At the PET-MAD-S 1.6 (machine-learned potential) level, CaPtN (space group P42/mmc) (+4.5% biaxial strain in the (110) plane) (remark: without LO-TO splitting) shows a maximum zone-center phonon frequency (no LO-TO splitting) of 864 cm-1.

At the RS-DDH level, MgZn2O3 (space group I-4m2) (+1% biaxial strain in the (001) plane) shows a calculated energy band gap of 3.8 eV. Experiment gives MgZn2O3 (alloy, P63mc) a band gap of 3.99 eV (film, optical transmission).

According to PBEsol, CuGaW2O6 (space group R3, #146) has an electronic density of states near the Fermi level (within about 0.2 eV) of 0.504 states/eV per atom.

At the r2SCAN level, HfMnAu4 (space group P4/mmm, #123) (at 16 GPa) shows a minimum optical phonon frequency ω_min at the Γ point (imaginary modes negative) of 68.54 cm-1.

At the PBEsol level, Ba3La (space group Fm-3m, #225) shows a formation energy of 0.2 eV atom⁻¹.

At the rMS-RPBEl level, Hf2NbPt (space group Fm-3m, #225) shows a formation energy of -0.5 eV atom⁻¹.

According to PBEsol+SOC, Mn2FeAl3 (space group P4/mmm, #123) has a calculated energy band gap of 0.0 eV.

At the PBEsol level, Ta5Cu (space group Cmmm, #65) (remark: without LO-TO splitting) shows a maximum zone-center phonon frequency (no LO-TO splitting) of 185 cm-1.

At the r2SCAN level, ordered Sr0.5Ca0.5AuZn (space group P-3m1, #164) shows a ρλ product along [001] of 38.07 10⁻¹⁶ Ω m².

According to PBEsol, β-Ga2O3 has a minimum optical phonon frequency ω_min at the Γ point (imaginary modes negative) of 105.6 cm-1, a mean κ_lat (T = 300 K) of 16.40 W/m·K and an orientation-averaged phonon thermal conductivity at room temperature for isotopically pure material of 16.56 W/m·K. When it is measured, the thermal conductivity is 0.2 W/(cm K) (β).

According to LDA, ordered In0.75Ga0.25Se0.5S0.5 (space group R3m, #160) has a calculated energy band gap of 0.5 eV.

According to r2SCAN, RbNaAuAs (space group Ama2, #40) has a ρ of 5.513 g/cm3, a mean nearest-neighbour distance of 2.871 Å, a lattice constant a of 6.303 Å, a b-axis length of 7.479 Å, a unit-cell parameter c of 9.720 Å and an average distance from the As site to its 2 nearest neighbors of 2.496 Å.

At the r2SCAN+D3(BJ) level, Bi2STeCl2 (space group P3m1, #156) (+2% [0001] uniaxial strain) shows an energy relative to the unstrained structure of 0.666 meV per atom and a longitudinal stress in uniaxial tension (+) or compression (−) of 0.341 GPa.

According to r2SCAN, L12 TiPt3 (space group Pm-3m, #221) (at 8 GPa) has an electronic density of states near the Fermi level (within about 0.2 eV) of 0.348 states/eV per atom and an average Fermi velocity of 2.913 10⁵ m/s.

According to PBEsol, La3GaO (space group P4/mmm) has a bulk elastic modulus of 58 GPa.

According to BLYP+D3(BJ), InAl4P5 (space group R3m) has an average volume per atom of 22 A^3/atom.